When a half-Heusler MnNiAs(110) slab (10.0 Å film) is calculated with LDA (remark: doubtful: the average over energy may be far from the value at the Fermi level itself, and can even change the other way), the spin polarization near the Fermi level is 65.03 %.
When Ni substituting for Cu in RuCu2Al6 (P-3m1) (1 in 8) is calculated with PET-OMat-S (machine-learned potential), the substitution energy is -0.8 eV.
We ran r2SCAN on neutral interstitial Li (Li_i) in rutile cobalt(II) fluoride (under -1.6% of biaxial strain in the (001) plane, 24-atom cell, F-rich) (remark: doubtful: it includes the strain energy of another functional's geometry) and found that its E_form is -0.5 eV.
When the (010) surface plane of platinum palladium germanide PtPdGe2 (Pmn21) (11.4 Å film) is calculated with PET-MAD-S 1.6 (machine-learned potential), the surface energy σ is 1.4 J/m^2.
When In8Ga4PNSb10 (P3m1) is calculated with PBEsol, the ρ is 5.652 g/cm3, the mean NN distance is 2.616 Å, the cell length a is 4.385 Å, the c-axis lattice parameter is 43.40 Å, the average distance from P to its 4 nearest neighbors is 2.574 Å and the average distance from N to its 4 nearest neighbors is 2.404 Å.
We ran PBEsol on the Ti-Ta-Ag-Al compound TiTaAg3Al3 (Pmm2) and found that its electronic density of states near the Fermi level (within about 0.4 eV) is 0.737 states/eV per atom.
When In (I4/mmm) is measured, the volume is 26.14 Å³/atom (diffraction). When In (indium) (R-3m) is calculated with PBE, the atomic volume is 28 Å3/atom.
When ordered Ta0.5Nb0.5P2 (Cm) is calculated with PET-MAD-S 1.6 (machine-learned potential), the atomic volume is 16 Å3/atom.